AgGaS2 [No. 31] (in the InGaS2 lattice) was studied in HSE06 hybrid DFT, where its theoretical band gap equals 0.96 eV. Experiment gives unstrained AgGaS2 (I-42d) a band gap of 2.73 eV (direct).
Within DFT (PBEsol), PdNiIn3 [P3m1] is found to have a theoretical band gap of 0.00 eV.
SnGeSi2O8 [No. 71] was studied in HSE06@PBE, where its theoretical band gap equals 4.40 eV.
Within revPBE, Ca2TiTaO6 [I4/m] is found to have a theoretical band gap of 0.00 eV.
Within mBJ, cubic PbTiO3 (Pmmm initial structure) is found to have a theoretical band gap of 2.28 eV.
Within DFT (PBEsol), Ti3Co3GeSi2 [P-6] (-2.4% uniaxial strain along [1-100]) is found to have a theoretical band gap of 0.00 eV.
W2S3Se [No. 25] (-1% axial strain in the [001] direction) was studied in HSE06@PBE, where its theoretical band gap equals 1.32 eV.
W3Mo [P2/m] (-1.5% uniaxial strain along [100]) was studied in DFT (PBE), where its theoretical band gap equals 0.00 eV.
Within TPSS, NiCoSi2 [No. 123] is found to have a theoretical band gap of 0.00 eV.
Within PBEsol+D3, a sheet of NaBiCl4 is found to have a theoretical band gap of 2.80 eV.
ScAlN2 [C2] was studied in r2SCANh, where its theoretical band gap equals 2.07 eV.
Within HSE06@PBE, Ge2SiN4 [P21/m] (+1.6% biaxial strain in the (001) plane) is found to have a theoretical band gap of 4.37 eV.
LiPb2ReO6 [No. 225] was studied in DFT (PBE), where its theoretical band gap equals 1.42 eV.
Sc2InGaO6 [No. 146] was studied in WC, where its theoretical band gap equals 3.05 eV.
Within HSE06@PBE, SnSi5C6 [No. 156] (+3% axial strain in the [0001] direction) is found to have a theoretical band gap of 1.47 eV.
Within DFT (PBEsol), orthorhombic LaLuO3 (external pressure of 4 GPa) is found to have a theoretical band gap of 4.13 eV. In the lab, LaLuO3 (Pnma) shows an optical gap of 5.6 eV (at an unstated temperature, on a single crystal).